Calculated properties

compound	symmetry	functional	result	observed
Li2In2SiS6	No. 9	r2SCAN+D3	atomic volume 21.7 Å^3/atom	volume 21.87 Å³/atom (296 K, diffraction)
Co3Al2Si3O12 garnet	-	HSEsol	ΔEf -2.61 eV/atom	-